Calculated properties

Formula  Symmetry  Functional  Average volume per atom [Å³ per atom]  expt.
ScGeTe$_{4}$  Cmc2$_{1}$, no. 36  HSE06+D3  27.0  -
L12 Ni$_{3}$Ge  -  r2SCAN+rVV10  10.9  -
AlPd$_{6}$Se$_{2}$  I4mm, no. 107  r²SCAN  17.0  -
NiLa$_{4}$LiO$_{8}$  Cmmm, no. 65  r2SCAN+U  13.0  -
Mg2PdIn  F-43m  r²SCAN  18.2  -
Ca$_{2}$SrO$_{3}$  P-3m1, no. 164  r2SCAN0  14.7  -
Th2SbN2  I4/mmm  r²SCAN  22.8  volume = 22.25 Å³/atom (diffraction)
Ga$_{2}$SrTe$_{4}$  I-4, no. 82  HSE06  35.3  Ga2SrTe4 (Cccm): volume = 32.54 Å³/atom (diffraction)
Ga$_{2}$Sc$_{5}$Sb  I4/mcm, no. 140  r2SCAN+rVV10  21.3  -
Li2SrSiO4  P3121  r2SCAN+rVV10  11.2  -
Sc$_{5}$Se$_{6}$  C2/m, no. 12  r²SCAN  21.9  -
MgMoN2  P63/mmc  r²SCAN  9.6  volume = 9.68 Å³/atom (298 K, diffraction)
NbTa$_{3}$Li$_{4}$O$_{12}$  R3, no. 146  HSE06  10.5  -
SrGeTeO$_{6}$  P312, no. 149  r²SCAN  13.5  volume = 13.34 Å³/atom (diffraction)
KVO$_{2}$(TeO$_{4}$)·H$_{2}$O  P2$_{1}$/c, no. 14  HSE06  13.5  -
GeO (germanium(II) oxide)  P2$_{1}$2$_{1}$2$_{1}$, no. 19  r2SCAN+rVV10  14.8  -
InRhPr  P-62m, no. 189  r²SCAN  22.7  -
TaMnCu$_{6}$S$_{8}$  F-43m, no. 216  r²SCAN  20.2  -
CdCN2  R-3m  r²SCAN  13.2  volume = 13.10 Å³/atom (diffraction)
Bi$_{2}$Sr$_{5}$O$_{2}$  P4/mmm, no. 123  r2SCAN+rVV10  28.5  -
NaIrGe2As  I4mm  r²SCAN  19.5  -
V$_{4}$La$_{11}$O$_{26}$  P-1, no. 2  r²SCAN  16.0  -
Cd$_{2}$SnO$_{4}$ (cadmium orthostannate)  Pbam, no. 55  r2SCANh  12.6  volume = 12.51 Å³/atom (diffraction)
SrAg6Si2  P4/mmm  r²SCAN  19.0  -